Computed values

YAG (Y3Al5O12) (space group Ia-3d) by r2SCAN meta-GGA => energy of formation -3.59 eV per atom [measured: formation enthalpy = -7177 kJ/mol (298 K, calorimetry)]
CuF (space group F-43m) by DFT-LDA => lattice constant a 4.666 Å
huntite-type gadolinium iron borate by DFT (PBEsol) => volume 9.9 Å³ per atom [measured: volume = 9.87 Å³/atom (297 K, diffraction)]
Sr(NO3)2 (strontium nitrate) (space group Pa-3), single point on the r2SCAN geometry by r2SCAN with independent particles and G0W0's gap, at long wavelengths => refractive index 1.56, birefringence 0.000 [measured: refractive index = 1.567 (at 589.3 nm, 293 K)]
HoAu2 (space group I4/mmm) by B3LYP => volume 21.7 Å³ per atom [measured: volume = 20.15 Å³/atom (diffraction)]
calcite-type vanadium borate (space group R-3c) by LAK => volume 9.2 Å³ per atom [measured: volume = 8.64 Å³/atom (diffraction)]
rhombohedral chromium tribromide by PBEsol, harmonic, on the crystal relaxed again in that (remark: without LO-TO splitting) => top optical phonon 302 cm⁻¹ [measured: highest zone-centre phonon = 278 cm⁻¹ (rhombohedral BiI3 type, single crystal, Raman spectroscopy)]
ThOS (space group P4/nmm) by optB86b-vdW => calculated least direct gap 1.10 eV [measured: optical gap = 2.22 eV (at an unstated temperature, by optical absorption, on a single crystal)]
rock-salt calcium oxide (space group Fm-3m) by AM05 => TO phonon at Γ 263 cm⁻¹ [measured: zone-centre TO phonon = 295 cm⁻¹]
rutile iridium oxide by PET-MAD (a learned potential that was trained on r2SCAN), at its own relaxed structure and not DFT's => volume 10.6 Å³ per atom [measured: volume = 10.68 Å³/atom (diffraction)]
L10 NbIr by HSEsol => elastic constant C33 540 GPa, elastic constant C44 146 GPa, elastic constant C66 51.3 GPa
KOH (potassium hydroxide) (space group P2_1/c) by HSE06 hybrid DFT => volume 14.2 Å³ per atom [measured: volume = 14.04 Å³/atom (diffraction)]